RS-DDH gives HgCd3Se2Te2 (space group Amm2) a calculated minimum vertical band gap of 0.775 eV.
r2SCAN+D3(BJ) gives CH5NO2 (space group Pc, #7) (under 3 GPa pressure) a calculated minimum vertical band gap of 4.630 eV.
DFT-r2SCAN predicts that HgAg2I4 (space group I-42m, #121) has a calculated minimum vertical band gap of 1.516 eV. When HgAg2I4 (I-4) is measured, the band gap is 2.45 eV (nanostructure, diffuse reflectance).
GW (G0W0 from PBE) predicts that InAl2PAs2 (space group I-4m2, #119) has a calculated minimum vertical band gap of 1.970 eV.
PBEsol0 predicts that Cd2ZnS3 (space group P63mc, #186) has a calculated minimum vertical band gap of 2.885 eV.
DFT (LDA) gives Mg2Zn2S3Se (space group P3m1, #156) (same cell size and shape as Cd2Zn2S3Se) a calculated minimum vertical band gap of 1.630 eV.
DFT (LDA) gives CN (space group Pnnm, #58) (+0.5% (010) biaxial strain) a calculated minimum vertical band gap of 4.496 eV.
r2SCAN+D3(BJ) gives Ca3S2Se (space group Immm) a calculated minimum vertical band gap of 3.190 eV.
MN12-SX gives RhAsSe (space group P213, #198) (-0.75% (111) biaxial strain) a calculated minimum vertical band gap of 2.268 eV.
DFT-HSE06 predicts that Rb2La2SSe3 (space group P3m1, #156) (same cell size and shape as Cs2La2SSe3) has a calculated minimum vertical band gap of 3.491 eV.
DD-RSH-CAM predicts that CuInSiS4 (space group I-4, #82) (same cell size and shape as CuInSiSe4) has a calculated minimum vertical band gap of 2.968 eV.
DFT-PBEsol predicts that ordered Mg0.75Zn0.25O (space group Cmmm, #65) (under 4 GPa pressure) has a calculated minimum vertical band gap of 3.511 eV.